Calculated properties

B3PW91 run on BaNb2O6 (space group Pbcn, #60) finished: calculated E_g = 5.4 eV; vs observed: BaNb2O6 (C2221): band gap 3.84 eV (powder, diffuse reflectance)
LDA run on Fe3Pt2Ni5 (space group P4/mmm, #123) finished: atomic volume = 11 A^3/atom
PBEsol run on Na2Al2As3 (space group P21/c), +2.4% biaxial strain in the (010) plane, other dimensions held finished: energy relative to the unstrained structure = 6.380 meV per atom, average in-plane stress (tensile positive) = 1.772 GPa
MN12-SX run on ordered MgPbTe0.75S0.25Se (space group P1, #1) finished: calculated minimum direct band gap = 1.446 eV
PET-OMat-S (machine-learned potential) run on Ru4Fe2NiAl7 (space group C2/m) (remark: without LO-TO splitting) finished: maximum zone-center phonon frequency (no LO-TO splitting) = 371 cm-1
r2SCAN run on Fe3Co4Mn3 (space group P3m1, #156) finished: calculated E_g = 0.0 eV
PBEsol run on NbMn4Co (space group F-43m, #216) finished: density = 8.829 g/cm³, average nearest-neighbor distance ⟨d_NN⟩ = 2.416 Å, a = 6.539 Å, mean Mn-site bond distance (CN = 6) = 2.312 Å
HSE06 run on AuGa (space group Pnma, #62) (remark: doubtful: it relaxed to a cell whose proportions differ from the given one's by over 8%) finished: enthalpy of formation = -0.2 eV atom⁻¹
PBEsol run on ordered Hf0.75Ti0.25O2 (space group R-3m, #166), pressure: 12 GPa finished: hole effective mass m_h* harmonically averaged over directions = 0.731 m0
r2SCAN run on Pb2MgZnSe4 (space group Pm) finished: enthalpy of formation = -0.8 eV atom⁻¹
PBEsol run on ordered Cs0.5K0.5GeP (space group P3m1, #156) finished: polycrystalline shear wave velocity = 2.475 km s⁻¹, θ_D from the mean sound velocity = 274.4 K
vdW-DF-C09 run on YAlCO (space group R-3m, #166), -2.4% uniaxial deformation along [11-20], cell otherwise fixed finished: hole effective mass m_h* harmonically averaged over directions = 0.428 m0
LAK run on ordered PtNiGe0.5Si1.5 (space group Pm, #6) finished: calculated E_g = 0.0 eV
HSE06 run on K2InH5 (space group P4/mmm, #123) finished: atomic volume = 18 A^3/atom
MACE-MPA-0 (machine-learned potential) run on Ti3NbAl8 (space group Cm, #8) finished: atomic volume = 16 A^3/atom
r2SCAN run on CdAlAsTe (space group R3m, #160) finished: elastic stiffness constant C13 = 33.12 GPa, elastic stiffness constant C33 = 113.6 GPa, elastic stiffness constant C44 = 21.72 GPa, Poisson's ratio (Voigt–Reuss–Hill average) = 0.296, v_L (polycrystal) = 4.204 km s⁻¹, polycrystalline shear wave velocity = 2.262 km s⁻¹
PBEsol run on MgCd5Se2Te4 (space group P3m1, #156) finished: enthalpy of formation = -0.5 eV atom⁻¹
DD-RSH-CAM run on Li2CaMgCl6 (space group R3, #146) finished: calculated E_g = 8.9 eV
r2SCAN run on SrNbB4 (space group P6/mmm) finished: atomic volume = 11 A^3/atom
PBEsol run on ordered CuS0.5Te0.5 (space group R3m, #160), pressure: 1.5 GPa finished: atomic volume = 20 A^3/atom
EAM (force field) run on MoNiAg2Al6 (space group Amm2, #38) (remark: doubtful: it relaxed to a cell whose proportions differ from the given one's by over 8%) finished: atomic volume = 17 A^3/atom
PET-OMAD-S (machine-learned potential) run on Nb5WC3N3 (space group P3m1, #156) finished: lowest q = 0 optical phonon frequency ν_opt (minus sign if imaginary) = 73.68 cm-1
PBEsol run on ordered RuAsTe0.5Se0.5 (space group P-1, #2) (remark: doubtful) finished: hole effective mass m_h* harmonically averaged over directions = 0.522 m0
optB88-vdW run on BaCaZnBi2 (space group Cmc21, #36) (remark: doubtful: it includes the strain energy of another functional's geometry) finished: enthalpy of formation = -0.8 eV atom⁻¹
HSE06 run on Co3Au3Ag2 (space group Pm) finished: net magnetization = 0.0 Bohr magnetons per atom
r2SCAN+D3(BJ)-ATM run on Al3Mo2Cu (space group P4/mmm, #123), +2% equibiaxial strain in (001) finished: average DOS within approximately ±0.2 eV of the Fermi level = 0.522 states/eV per atom, energy relative to the unstrained structure = 9.673 meV per atom, average in-plane stress (tensile positive) = 5.078 GPa
GAM run on Ba2Ag4Sn3As (space group P-4m2, #115) finished: average DOS within approximately ±0.2 eV of the Fermi level = 0.565 states/eV per atom
r2SCAN run on KInF3 (space group R-3, #148) finished: atomic volume = 18 A^3/atom
SevenNet-0 (machine-learned potential) run on FeCo2Pt5 (space group Cmmm, #65) finished: Voigt–Reuss–Hill shear modulus = 50.74 GPa, Hill-averaged Young's modulus = 140.8 GPa, Poisson's ratio (Voigt–Reuss–Hill average) = 0.388, v_L (polycrystal) = 4.054 km s⁻¹, polycrystalline shear wave velocity = 1.735 km s⁻¹, θ_D from the mean sound velocity = 241.3 K
vdW-DF-C09 run on TiPtS4 (space group P2/m) (remark: doubtful) finished: electron effective mass m* = 0.46 m0
PBEsol run on MnCo7 (space group P-6m2) (remark: doubtful) finished: bulk modulus K = 227 GPa
HSE06 run on U2Fe3Si (space group P63/mmc, #194) finished: average DOS within approximately ±0.4 eV of the Fermi level = 0.693 states/eV per atom